First-principles data

Calculations on RbLiCdS2 (C2/m, No. 12) with HSE06 yield a calculated smallest valence-to-conduction band separation at the same k-point of 2.96 eV and a calculated Eg (with SOC) of 2.96 eV. With HSE06, we obtain for Rb2(N3)I (P4/mbm) a calculated smallest valence-to-conduction band separation at the same k-point of 5.45 eV, a calculated Eg (with SOC) of 5.11 eV and a calculated SOC-corrected minimum direct gap of 5.11 eV. Calculations on SrCuNb2O6F (I-4m2, No. 119) with r2SCAN yield a calculated smallest valence-to-conduction band separation at the same k-point of 0.27 eV. Calculations on C12H18S6 (R-3, No. 148) with HSE06 yield a calculated smallest valence-to-conduction band separation at the same k-point of 4.48 eV and a calculated Eg (with SOC) of 4.48 eV. Calculations on CaLaMgNbO6 (Cm, No. 8) with HSE06 yield a calculated smallest valence-to-conduction band separation at the same k-point of 5.22 eV and a calculated Eg (with SOC) of 5.16 eV. Calculations on K2SrNpF8 (Pmmm, No. 47) with r2SCAN yield a calculated smallest valence-to-conduction band separation at the same k-point of 1.60 eV and a calculated Eg (with SOC) of 1.55 eV. Calculations on Mg4P6N12Te (I-43m, No. 217) with GW (G0W0@r2SCAN) yield a calculated smallest valence-to-conduction band separation at the same k-point of 7.01 eV, a VBM quasiparticle weight Z of 0.81, a quasiparticle weight at the conduction band minimum of 0.84, a calculated Eg (with SOC) of 6.87 eV and a calculated SOC-corrected minimum direct gap of 6.87 eV. With r2SCAN+U, we obtain for Ba2NpTaO6 (C2/m, No. 12) a calculated smallest valence-to-conduction band separation at the same k-point of 1.12 eV and a calculated Eg (with SOC) of 0.81 eV. Calculations on CsCuPuSe3 (Cmcm, No. 63) with r2SCAN+rVV10 yield a calculated smallest valence-to-conduction band separation at the same k-point of 0.40 eV and a calculated Eg (with SOC) of 0.20 eV. With HSE06, we obtain for BaYBO4 (P2_1/m, No. 11) a calculated smallest valence-to-conduction band separation at the same k-point of 6.28 eV and a calculated Eg (with SOC) of 6.21 eV. Calculations on CaSnF6 (P312, No. 149) with r2SCAN yield a calculated smallest valence-to-conduction band separation at the same k-point of 6.61 eV and a calculated Eg (with SOC) of 6.56 eV. Calculations on Li3Ba2NbN4 (C2/c, No. 15) with GW (G0W0@r2SCAN) yield a calculated smallest valence-to-conduction band separation at the same k-point of 3.75 eV, a VBM quasiparticle weight Z of 0.75, a quasiparticle weight at the conduction band minimum of 0.80, a calculated Eg (with SOC) of 3.64 eV and a calculated SOC-corrected minimum direct gap of 3.74 eV. With r2SCAN+rVV10, we obtain for Ra4Cu2O4IBr (P2/m, No. 10) a calculated smallest valence-to-conduction band separation at the same k-point of 2.28 eV and a calculated Eg (with SOC) of 2.24 eV. With HSE06, we obtain for Cs2Hg3Se4 (Ibam) a calculated smallest valence-to-conduction band separation at the same k-point of 2.26 eV, a calculated Eg (with SOC) of 2.19 eV and a calculated SOC-corrected minimum direct gap of 2.19 eV. In experiments on Cs2Hg3Se4 (Ibam), the band gap is 2.6 eV and the optical gap is 2.1 eV (at an unstated temperature). With HSE06, we obtain for SmBO3 (P-1) (remark: 4f levels left out) a calculated smallest valence-to-conduction band separation at the same k-point of 7.10 eV. Calculations on LiZrRhGe (F-43m, No. 216) with r2SCAN yield a calculated smallest valence-to-conduction band separation at the same k-point of 2.15 eV.